We ran MACE-MPA-0 (machine-learned potential) on the Ni-Cu-Sn compound NiCuSn4 in P4/mmm and found that its V/N is 22 Å^3/atom.
When TaCoNiSi3 (tantalum cobalt nickel silicide) in R3m is calculated with GGA-PBEsol, the V/N is 14 Å^3/atom.
We ran r²SCAN on the Ba-Sr-Bi compound Ba2SrBi2 in P-3m1 and found that its V/N is 45 Å^3/atom.
We ran r²SCAN on ScZrP2 (scandium zirconium phosphide) in R-3m and found that its V/N is 19 Å^3/atom.
We ran PET-OMat-S (machine-learned potential) on ZnSiSbAs in Pc (2 + 2 superlattice) and found that its V/N is 25 Å^3/atom.
When cubic perovskite SrNbO3 is calculated with GGA-PBEsol, the V/N is 13 Å^3/atom. In experiments on SrNbO3 (Pnma), the volume is 13.07 Å³/atom (diffraction).
We ran GGA-PBEsol on Cs3Rb3TeSe5 in P31m (1:1 superlattice) and found that its V/N is 41 Å^3/atom.
We ran GGA-PBEsol on the Ru-W-Co compound RuWCo2 in P2/m (4:4 superlattice) and found that its V/N is 12 Å^3/atom.
We ran MEAM (force field) on the Mn-Co-Fe compound MnCoFe2 in P4/mmm (2:2 superlattice) and found that its V/N is 12 Å^3/atom.
We ran r²SCAN on ordered Ir2Si0.5Ge0.5 in Pmc21 (1:1 superlattice) and found that its V/N is 14 Å^3/atom.
We ran PET-MAD-S 1.6 (machine-learned potential) on the Ti-Zn-Rh compound Ti4ZnRh in P4/nmm (2:2 superlattice) and found that its V/N is 16 Å^3/atom.
We ran GGA-PBEsol on the Ni-Pt-Cu compound NiPtCu6 in P4/nmm (2:2 superlattice) and found that its V/N is 12 Å^3/atom.